compound	space group	case	method	remark	result	lab value
trigonal Nb2S3Se	P3m1	-	optB88-vdW	-	mean atomic volume 20.8 Å3/atom	-
TaNbO5	Cmcm	-	DFT (PBE)	-	average electron effective mass 0.41 m₀	-
NaLiFeF4	Imma	-	PBE+U	-	magnetic moment 0.57 μB per atom	-
rhombohedral PtNi	R-3m	-	WC	doubtful: it includes the strain energy of another functional's geometry	ΔHf -0.03 eV atom⁻¹	PtNi (P4/mmm): formation enthalpy = -19 kJ/mol (298 K, calorimetry)
monoclinic NbSn2Te6	C2/m	same cell size and shape as NbPt2Te6	optB88-vdW	-	average DOS within approximately ±0.2 eV of the Fermi level 0.560 states/eV per atom	-
rhombohedral BePdF6	R-3	(0001) biaxial strain, ε = -3.6%	revPBE	-	hole effective mass mh* harmonically averaged over directions 3.407 m₀	-
monoclinic lithium niobate	C2/m	uniaxially strained by +0.5% along [010]	DFT (PBEsol)	-	hole effective mass mh* harmonically averaged over directions 1.495 m₀; elastic strain energy 0.134 meV per atom; axial stress under uniaxial loading (tensile positive) 0.769 GPa	-
monoclinic CoNi3Si4	Pm	-	DFT (PBE)	-	shortest Co–X distance (X in the first shell) 2.264 angstrom; first-shell Co bond distance (max.) 2.358 angstrom	-
hexagonal TiCu	P-6m2	at a pressure of 10 GPa	DFT (PBEsol)	-	mean atomic volume 12.8 Å3/atom	TiCu (P4/mmm) at ambient pressure: volume = 14.08 Å³/atom (diffraction)
WSSe	-	2D form	DFT (PBE)	-	lowest zone-center optical phonon frequency (negative if imaginary) 197.4 cm⁻¹	-
hexagonal Pt2Cu2InAl	P-6m2	-	revPBE	-	electronic density of states at the Fermi level N(EF) 0.295 states/eV per atom	-
monoclinic Zr5CN4	C2/m	(100) biaxial strain, ε = +3%	DFT (PBEsol)	-	average DOS within approximately ±0.2 eV of the Fermi level 0.297 states/eV per atom; elastic strain energy 32.68 meV per atom; average in-plane stress (tensile positive) 14.19 GPa	-
rhombohedral tungsten disulfide	-	-	PBE+D3(BJ)	-	calculated energy band gap 0.92 eV	optical gap = 2.07 eV (3R)
monoclinic InGa3O6	Cm	(001) biaxial strain, ε = +3%	DFT (PBE)	doubtful	hole effective mass mh* harmonically averaged over directions 1.615 m₀	-
rhombohedral Rb3AuO2	R-3c	-	MACE-MPA-0+D3(BJ) (machine-learned potential)	-	mean atomic volume 25.0 Å3/atom	-
monoclinic Zr2WHfSi4	Pm	-	DFT (PBEsol)	-	average DOS within approximately ±0.2 eV of the Fermi level 0.489 states/eV per atom	-
rhombohedral MnZrO3	R-3	uniaxially strained by +0.8% along [1-100]	PET-OMat-S (machine-learned potential)	-	mean atomic volume 12.7 Å3/atom	-
TaNb2Ru9	P4/mmm	-	DFT-LDA	-	average DOS within approximately ±0.4 eV of the Fermi level 1.123 states/eV per atom	-
SnSSe	P3m1	-	DFT-LDA	-	calculated smallest direct gap 0.751 eV	-
ZrTiS2Se2	-	2D form, uniaxial strain of +0.5% parallel to the shortest primitive vector	DFT (PBEsol)	-	lattice parameter a 3.567 angstrom; b 6.144 angstrom; average nearest-neighbour interatomic distance 2.486 angstrom; height difference Δz between the highest and lowest atoms 3.043 angstrom; shortest S–X distance (X in the first shell) 2.422 angstrom; first-shell S bond distance (max.) 2.512 angstrom	-
rhombohedral PbSnSe2	R-3m	-	AM05	-	mean atomic volume 27.5 Å3/atom	-
vacancy-ordered double perovskite cesium hexachloromolybdate(IV)	-	-	DFT (PBE)	-	single-crystal elastic constant C44 4.80 GPa; polycrystalline Poisson's ratio ν (Hill average) 0.317; polycrystalline P-wave velocity 2.031 km s⁻¹; transverse wave speed cT in a polycrystalline solid 1.051 km s⁻¹; θD^el 109.0 K	-
CuAu-I-type Ga2SbAs	-	(110) biaxial strain, ε = -1.6%	SCAN	-	elastic strain energy 4.314 meV per atom; average in-plane stress (tensile positive) -1.889 GPa	-
orthorhombic tantalum pentoxide	Pmmn	-	revPBE	doubtful: it includes the strain energy of another functional's geometry	ΔHf -2.71 eV atom⁻¹	Ta2O5 (phase not stated): formation enthalpy = -2100 kJ/mol (298 K)